DFT results

Q: What does HSE06@PBE give for Sn2GeSiO8 (I-4)?
A: The computed lowest direct bandgap is 3.392 eV.

Q: What does PET-OMAD-S (machine-learned potential) give for HfTaC2 (R-3m) (uniaxially strained by +2.4% along [1-100], zero transverse strain)?
A: The strain energy is 9.356 meV per atom and the uniaxial stress (tension positive) is 10.72 GPa.

Task: estimate the DFT (PBEsol) result for Ga2Al2PAs3 (Cm) ([100] axis strained uniaxially by -2%).
Answer: computed VBM–CBM gap 0.83 eV

Task: estimate the DFT (PBE) result for TaRuCoAl (P4mm) (under 2 GPa pressure).
Answer: density of states within about 0.2 eV of the Fermi energy 0.566 states/eV per atom and mean carrier speed at the Fermi energy 3.324 10⁵ m/s

Task: estimate the DFT (PBE) result for Cu2AsBr (P3m1).
Answer: density of states within about 0.2 eV of the Fermi energy 0.381 states/eV per atom and mean carrier speed at the Fermi energy 4.789 10⁵ m/s

Task: estimate the HSE06 hybrid DFT result for a 2D form of cobaltous bromide (in-plane εxx = εyy = -1.5%).
Answer: net spin moment 1.00 μB/atom

Q: What does DFT-LDA give for NiZnSSe (Cm) (remark: doubtful: it includes the strain energy of another functional's geometry)?
A: The enthalpy of formation is -0.39 eV atom⁻¹.

Q: What does GFN1-xTB (tight binding) give for ordered In0.6Ga0.4P (R3m) (remark: without LO-TO splitting)?
A: The highest Γ-point phonon frequency is 373 cm-1.

Q: What does DFT-LDA give for AgCuCoSn (F-43m)?
A: The net spin moment is 0.00 μB/atom.

Q: What does DFT (PBEsol) give for HfTi3 (P-6m2)?
A: The ρ is 7.411 g cm⁻³, the mean nearest-neighbour distance is 2.863 Å, the lattice constant a is 2.983 Å, the c lattice constant is 9.366 Å and the mean Ti-site bond distance (CN = 12) is 2.931 Å.

Q: What does r2SCAN meta-GGA give for HfAg5Sn2 (Pmm2)?
A: The enthalpy of formation is 0.03 eV atom⁻¹.

When unstrained RbOs2O6 (Fd-3m) is measured, the volume is 14.34 Å³/atom (2 K, diffraction).
Q: What does DFT (PBEsol) give for RbOs2O6 (Fd-3m) ([001] axis strained uniaxially by -3%)?
A: The volume is 14.3 Å3/atom.

Task: estimate the DFT (PBEsol) result for a 2D form of In5GaTe4Se2.
Answer: computed VBM–CBM gap 1.57 eV

Task: estimate the DFT-LDA result for SnPbHf2O6 (Amm2) (under biaxial strain of +2% in the (010) plane).
Answer: effective mass of electrons 0.35 m₀

Task: estimate the SevenNet-l3i5+D3(BJ) (machine-learned potential) result for SnPt2S6 (P-31m).
Answer: bulk modulus 42 GPa

Q: What does DFT (PBE) give for HfMoS4 (Pm) (-2% biaxial strain in the (001) plane)?
A: The computed VBM–CBM gap is 0.00 eV.

Task: estimate the DFT-LDA result for ordered SnS1.5Se0.5 (Cm) (remark: doubtful).
Answer: effective mass of electrons 0.34 m₀

Q: What does DFT (PBEsol) give for In4Te5O (Cm) (remark: without LO-TO splitting)?
A: The highest Γ-point phonon frequency is 638 cm-1.

Task: estimate the r2SCAN meta-GGA result for MnGa (Pm-3m) (remark: doubtful).
Answer: enthalpy of formation -0.15 eV atom⁻¹

Task: estimate the DFT (PBE) result for ordered Mg0.125Zn0.875O (R3m).
Answer: volume 12.3 Å3/atom

Task: estimate the DFT-LDA result for ordered In0.5Al0.5Sb (P-4m2) (+4.5% shear deformation between [001] and [110]) (remark: without LO-TO splitting).
Answer: highest Γ-point phonon frequency 314 cm-1

Q: What does PET-OMat-S (machine-learned potential) give for B4SbAs2P (P-42m)?
A: The lowest zone-center optical phonon frequency (negative if imaginary) is 160.7 cm-1.

Q: What does r2SCAN meta-GGA give for NaLi3H8N4 (C2) (under 3 GPa pressure) (remark: doubtful)?
A: The hole effective mass (harmonic mean over directions) is 3.176 m₀.

Q: What does PET-OMAD-S (machine-learned potential) give for ordered Mg0.75Cd0.25O (Pm-3m) (under biaxial strain of -1% in the (110) plane)?
A: The strain energy is 2.081 meV per atom and the half-trace of the in-plane stress tensor (compression negative) is -3.179 GPa.